First-principles data

| crystal | symmetry | case | observed | method | remark | result |
|---|---|---|---|---|---|---|
| trigonal NbTaC | P3m1 | - | - | LDA | - | density of states within about 0.2 eV of the Fermi level 0.327 states/eV per atom |
| orthorhombic Pb3GeSn2 | Imm2 | +1.5% biaxial strain in the (010) plane | - | PBE | - | density of states within about 0.2 eV of the Fermi level 0.213 states/eV per atom; energy relative to the unstrained cell 3.249 meV/atom; mean in-plane stress, positive in tension 0.878 GPa |
| trigonal PdPtSi | P3m1 | +1.5% shear strain between [1-100] and [0001] | - | PBEsol | - | density of states within about 0.2 eV of the Fermi level 0.281 states/eV per atom |
| orthorhombic Al2NbTi | Pmmm | on the lattice of TiWAl2 | - | PBE | - | density of states within about 0.2 eV of the Fermi level 0.684 states/eV per atom; mean Fermi velocity 3.778 10⁵ m/s |
| monoclinic CuAgO2 | C2/m | - | - | PBE | doubtful | density of states within about 0.2 eV of the Fermi level 0.314 states/eV per atom |
| hexagonal MoNbS4 | P-6m2 | +1.5% uniaxial strain along [11-20], other dimensions held | - | rev-vdW-DF2 | - | density of states within about 0.2 eV of the Fermi level 0.451 states/eV per atom; energy relative to the unstrained cell 2.607 meV/atom; uniaxial stress, positive in tension 2.818 GPa |
| 211 MAX phase AlNb2C | - | - | - | r2SCAN | - | density of states within about 0.2 eV of the Fermi level 0.375 states/eV per atom |
| cubic RuFe | Pm-3m | - | - | AM05 | - | density of states within about 0.2 eV of the Fermi level 1.315 states/eV per atom; mean Fermi velocity 4.026 10⁵ m/s; spin polarisation near the Fermi level -24.03 %; largest spin moment on one atom 2.365 μB; energy relative to the P4/nmm structure 114.7 meV/atom |
| hexagonal PdFe3 | P-6m2 | - | - | WC | - | density of states within about 0.2 eV of the Fermi level 1.188 states/eV per atom; mean Fermi velocity 2.381 10⁵ m/s; spin polarisation near the Fermi level -73.36 %; largest spin moment on one atom 2.792 μB |
| Heusler AlMn2V | - | - | ordered moment = 1.5 μB (for Mn, give or take 0.3, by neutron diffraction) | r2SCAN | doubtful | density of states within about 0.2 eV of the Fermi level 0.925 states/eV per atom; mean Fermi velocity 2.445 10⁵ m/s; spin polarisation near the Fermi level -21.44 %; largest spin moment on one atom 2.322 μB |
| rhombohedral W2Zr2C3 | R3m | +0.5% biaxial strain in the (0001) plane | - | PBEsol | - | density of states within about 0.2 eV of the Fermi level 0.449 states/eV per atom; energy relative to the unstrained cell 0.907 meV/atom; mean in-plane stress, positive in tension 2.221 GPa |
| monoclinic VTaS5 | Pm | - | - | PBE | - | density of states within about 0.2 eV of the Fermi level 0.621 states/eV per atom; spin polarisation near the Fermi level 27.90 %; largest spin moment on one atom 0.341 μB |
| CdCu | Amm2 | - | - | r2SCAN | - | density of states within about 0.2 eV of the Fermi level 0.305 states/eV per atom; mean Fermi velocity 12.81 10⁵ m/s |
| Zr2Nb3N5 | I4/mmm | - | - | PBEsol | - | density of states within about 0.2 eV of the Fermi level 0.407 states/eV per atom |
| VMoS5 | I4mm | - | - | revTPSS | - | density of states within about 0.2 eV of the Fermi level 0.616 states/eV per atom |
| theta-CuGa2 | P4/mmm | +4.5% biaxial strain in the (001) plane | - | LDA | - | density of states within about 0.2 eV of the Fermi level 0.309 states/eV per atom; mean in-plane stress, positive in tension 5.739 GPa |